DFT results

- cubic barium tin oxide (Pm-3m): HSE06 computed band-gap energy 2.5 eV [measured: band gap 2.99 eV (cubic perovskite, single crystal, 298 K, indirect, melt-grown, undoped, optical absorption)]
- CuRh (Cmmm), pressurized to 3 GPa: WC computed band-gap energy 0.0 eV
- cubic gallium(III) arsenide, -1.5% (001) biaxial strain: PBE+D3(BJ) cell volume per atom 23 Å³/atom [measured: unstrained GaAs (F-43m): volume 22.59 Å³/atom (diffraction)]
- lithium bismuthate (LiBiO3) (R-3), with the lattice vectors of LiNbO3: LDA (remark: doubtful) orientationally averaged effective hole mass (harmonic average) 2.676 mₑ
- gold monobromide (AuBr), two-dimensional (2D) nanosheet, biaxial in-plane strain ε = +2%: PBEsol EA 3.2 eV
- ordered Zn0.5Cd0.5In2Se4 (C2), ε_[001] = +1%, uniaxial: r2SCAN first-shell Se bond distance (max.) 2.655 Å, mean lateral strain ε_lat -0.256 %
- Y6ScGaN8 (C2/m): SevenNet-l3i5 (machine-learned potential) formation energy per atom -1.5 eV atom⁻¹
- GaB4P5 (Imm2), pressurized to 0.5 GPa: PBE0@PBE (remark: doubtful: the step to a band edge, which was taken from another method's bands, may not hold here) computed band-gap energy 1.6 eV
- fluorite-type ScH2 (Fm-3m): PBEsol average DOS within approximately ±0.2 eV of the Fermi level 0.234 states/eV per atom, Fermi-surface average of v_F 5.662 10⁵ m/s, VRH shear modulus G 69.69 GPa, Young's modulus (Voigt–Reuss–Hill average) 170.6 GPa, elastic stiffness coefficient c11 175.0 GPa, elastic stiffness coefficient c12 66.97 GPa
- zinc zirconate (ZnZrO3) (R3c): SevenNet-0 (machine-learned potential) formation energy per atom -2.5 eV atom⁻¹
- Bi4V5Sb5 (P4/n): PBE formation energy per atom 0.1 eV atom⁻¹
- Al3GaIn2P6 (P-4m2), -3% (110) biaxial strain: HSE06@PBE computed lowest direct bandgap 2.100 eV
- ordered InP0.5As0.5 (Pm): SevenNet-l3i5 (machine-learned potential) formation energy per atom -0.2 eV atom⁻¹
- PbSi9 (I-4): GLLB-SC orientationally averaged effective hole mass (harmonic average) 0.227 mₑ
- ordered Hf0.25Ti0.75Si (Pm), +2% (001) biaxial strain: LDA average DOS within approximately ±0.2 eV of the Fermi level 0.318 states/eV per atom
- GeSiCS, two-dimensional (2D) nanosheet: WC computed lowest direct bandgap 1.251 eV